Calculated properties

When Ta5Re2Os8Al5 in P4/mmm, tetragonal is calculated with DFT (r2SCAN), the net magnetic moment μ is 0.00 μ_B/atom. We ran r2SCAN+rVV10 on the (110) surface of CuAu-type NaBi and found that its E_vac − EF is 3.51 eV. When ZnSnSb2 in Pmma (start: HSE06) is calculated with G₀W₀@HSE06 with spin-orbit coupling, the class margin from G₀W₀ quasiparticle energies is 0.38 eV, the E_inv (G0W0, negative for inverted bands) is -0.38 eV and the lasting inversion energy E_inv at the G_0W_0 level is -0.38 eV. We ran DFT (r2SCAN) on Ca3Y3Ni4Al6O24 in R-3c, rhombohedral and found that its average volume per atom is 10.8 Å3/atom. When CrTiF8 in P-1, triclinic is calculated with r2SCAN+U+rVV10, the formation energy per atom is -3.08 eV atom⁻¹. When YCu4In in Cmmm, orthorhombic is calculated with DFT (r2SCAN), the average volume per atom is 16.3 Å3/atom. We ran DFT (r2SCAN) on MgB in Cmcm, orthorhombic and found that its formation energy per atom is 0.00 eV atom⁻¹. When PtAu2MoO6 in Pbcm, orthorhombic is calculated with DFT (r2SCAN), the net magnetic moment μ is 0.00 μ_B/atom. We ran diffusion Monte Carlo on cohesion (with LDA's fixed nodes) on Ba2SiTe4 in P2_1/m, monoclinic and found that its DMC atomization energy per atom is 3.89 eV atom⁻¹. When LiMnO2 in C2/c, monoclinic is calculated with r2SCAN+U, the largest atom-resolved magnetic moment is 3.31 Bohr magnetons, the Js is 0.00 T and the magnetic energy difference ΔE = E_other − EFM (lowest-energy other order) is -25.1 meV per magnetic atom. Experiment gives LiMnO2 (Pmmn) an ordered moment of 3.69 μB (for Mn, at 11 K, by neutron diffraction, on a powder). When B8 FeO in P63/mmc is calculated with r2SCAN+rVV10, the mass per unit volume is 6.48 g/cm^3, the formation energy ΔEcp relative to the most competing phases is 103 meV per atom and the cohesive energy Ec is 5.25 eV atom⁻¹. Measurements on FeO (Fm-3m) find a density of 5.8 g/cm³ (293 K) and a cohesive energy of 4.84 eV per atom. When Ga3RhO6 in R3, rhombohedral is calculated with r2SCAN+rVV10, the formation energy per atom is -1.81 eV atom⁻¹.